Simulation summary

Q: What does DFT (PBEsol) give for Cu₂La₂I in P6̄m2 (remark: doubtful: two programs disagree under PBEsol)?
A: The Drude plasma energy (along c) is 1.473 eV and the resistivity times mean free path, ρλ (along c) is 62.39 10⁻¹⁶ Ω m².

Task: estimate the hybrid DFT (HSE06) result for CaSr₂Se₃ in P3̄m1.
Answer: volume 29.3 Å³/atom

Q: What does DFT (PBEsol) give for ZnCu₂SiSe₂Te₂ in Fmm2 (under uniaxial strain of +1% in the [001] direction)?
A: The volume is 23.3 Å³/atom.

Task: estimate the hybrid DFT (HSE06) result for Li₂SOH₂ in Pmn2₁.
Answer: calculated band gap 4.54 eV

When GaP (P63mc) is measured, the band gap is 2.19 eV (nanostructure, film, 10 K, photoluminescence excitation).
Q: What does DFT (PBEsol) give for 2H-GaP (under biaxial strain of -2.25% in the (112̄0) plane)?
A: The calculated band gap is 0.87 eV.

Task: estimate the hybrid DFT (HSE06) result for Si₃Ge₂Sn in I4̄m2 (+2.4% axial strain along [001] at fixed cross-section).
Answer: calculated smallest direct gap 0.863 eV

Task: estimate the rVV10 result for Re₂W₂S₇Se in P3m1.
Answer: lowest optical phonon at the zone centre (negative if imaginary) 15.85 cm⁻¹

Task: estimate the r2SCAN+D3(BJ) result for AlGaTeSSe in P1.
Answer: mean electron mass 0.33 m_e

Task: estimate the r2SCAN+rVV10 result for AlBa in I4/mmm.
Answer: volume 33.7 Å³/atom

Experiment gives unstrained HfO2 (P21/c) a volume of 11.53 Å³/atom (diffraction).
Task: estimate the PET-OMAD-S (machine-learned potential) result for o-HfO₂ in Pca2₁ (under biaxial strain of -1% in the (001) plane).
Answer: volume 10.8 Å³/atom

Task: estimate the DFT (PBEsol) result for PbLaO2F in P21/m.
Answer: bulk modulus 41 GPa

Task: estimate the PET-OMat-S+D3(BJ) (machine-learned potential) result for beta-GaSe in P6₃/mmc (under biaxial strain of -1% in the (101̄0) plane).
Answer: lowest optical phonon at the zone centre (negative if imaginary) 20.13 cm⁻¹

Task: estimate the PET-OMat-S (machine-learned potential) result for Al₅GaN₆ in P3m1 (under uniaxial strain of -1% in the [0001] direction).
Answer: volume 10.8 Å³/atom

Task: estimate the PET-MAD-S 1.6 (machine-learned potential) result for AlRbS₂ in C2/c.
Answer: energy of formation -1.55 eV/atom

Task: estimate the hybrid DFT (HSE06) result for GaTa₂C MAX phase (under biaxial strain of +2.4% in the (0001) plane) (remark: without LO-TO splitting).
Answer: top optical phonon 670 cm-1

Q: What does DFT (r2SCAN) give for BaPdAgZn in R3m?
A: The density is 6.979 g/cm³, the mean distance to the nearest neighbour is 2.811 Å, the lattice constant a is 4.513 Å, the lattice constant c is 16.87 Å and the mean distance from the Zn site to its 6 nearest neighbours is 2.660 Å.